DFT results

## hexagonal cadmium sulfide
QSGW results
computed band gap: 2.87 eV
experiment: band gap 2.42 eV (bulk)

## Bi4Te4SeS in P2/m
GW (G0W0 from r2SCAN) results
computed band gap: 0.70 eV

## tetragonal MnSnNi6 in P4/mmm, No. 123
AM05 results
computed band gap: 0.00 eV

## monoclinic In5P2Bi2Sb in C2, No. 5, +1.5% biaxial strain in the (001) plane, other dimensions held
DFT-PBEsol results
computed band gap: 0.00 eV

## monoclinic Sc2In2N3F3 in C2, No. 5
DFT-r2SCAN results
computed band gap: 2.14 eV

## monoclinic C10H4N2S2 in P2_1/c, No. 14, +3% biaxial strain in the (010) plane
HSE06+D3(BJ) results
computed band gap: 2.77 eV

## CrZn3 in I4/mmm
HISS results
computed band gap: 0.00 eV

## monoclinic C7H8As2O2 in Cc, No. 9
r2SCAN+rVV10 results
computed band gap: 0.95 eV

## orthorhombic ZrBi2 in Pnma, No. 62
BEEF-vdW results
computed band gap: 0.00 eV

## WCoPt2 in I4/mmm, spins alternating (101) planes
DFT-PBEsol results
computed band gap: 0.00 eV

## Na4Cu2PSb in Amm2
DSH results
computed band gap: 1.42 eV

## tetragonal Cs2InCl5 in P4/mmm, No. 123
DD-r2SCANH results
computed band gap: 6.66 eV

## tetragonal Pd2NiSn in P4/nmm, No. 129
HSE12 results
computed band gap: 0.00 eV

## orthorhombic HfTi3Ge4 in Pmmm, No. 47, +1.12% shear strain between [100] and [010]
DFT (LDA) results
computed band gap: 0.00 eV

## hexagonal MoSTe in P6_3mc, No. 186
GW (G0W0 from PBE) results
computed band gap: 0.81 eV

## orthorhombic CoIn2 in Fddd, No. 70, -0.75% uniaxial strain along [001]
DFT-HSE06 results
computed band gap: 0.00 eV

## La4RuNi3 in Pmm2
DFT-HSE06 results
remark: doubtful: it relaxed to a cell whose proportions differ from the given one's by over 8%
computed band gap: 0.00 eV

## rhombohedral Ba3Y4O9 in R3, No. 146, +2% biaxial strain in the (10-10) plane, other dimensions held
DFT-HSE06 results
computed band gap: 4.80 eV
experiment: unstrained Ba3Y4O9 (R3): band gap 5.59 eV (powder, diffuse reflectance)

## SrCoNiP2 in F222, I-4m2 order
DFT-PBEsol results
computed band gap: 0.00 eV

## cubic Ba2FePtO6 in Fm-3m, No. 225
mBEEF results
computed band gap: 0.00 eV

## trigonal WNb2S4Se2 in P3m1, No. 156, +4.5% biaxial strain in the (0001) plane, other dimensions held
r2SCAN+D3(BJ) results
computed band gap: 0.00 eV

## tetragonal Fe3GaIn2 in P4/mmm, No. 123
DFT-r2SCAN results
remark: doubtful: it relaxed to a cell whose proportions differ from the given one's by over 8%
computed band gap: 0.00 eV

## tetragonal Ir8Ni in I4/mmm, No. 139, +1.5% uniaxial strain along [100], other dimensions held
r2SCAN+rVV10 results
computed band gap: 0.00 eV

## trigonal Ga2TeSe in P3m1, No. 156
rev-vdW-DF2 results
computed band gap: 0.23 eV
experiment: GaTe0.5Se0.5 (alloy, monoclinic, C2/m): band gap 1.8 eV (nanostructure, photoluminescence)

## MgAlSc8Cd2Zn4 in P2/m
DFT-PBEsol results
computed band gap: 0.00 eV

## hexagonal Cu2Ag in P6_3/mmc, No. 194
MS-PBEl results
computed band gap: 0.00 eV

## KTlCl2 in R-3m
DFT-r2SCAN results
computed band gap: 4.14 eV

## monoclinic TiVCr2N4 in Pm, No. 6
DFT-r2SCAN results
computed band gap: 0.00 eV

## orthorhombic Zr2TiRh3 in Immm, No. 71, +1.5% uniaxial strain along [001]
DFT-r2SCAN results
computed band gap: 0.00 eV

## rhombohedral Nb3Ru4In in R-3m, No. 166, +0.75% biaxial strain in the (0001) plane
HSE12s results
computed band gap: 0.00 eV

## CuZn2P2O8 in P-1
DFT-PBEsol results
computed band gap: 0.72 eV

## Ca3SiO in Imma
SOGGA results
computed band gap: 0.00 eV
experiment: band gap 0.87 eV (powder, diffuse reflectance)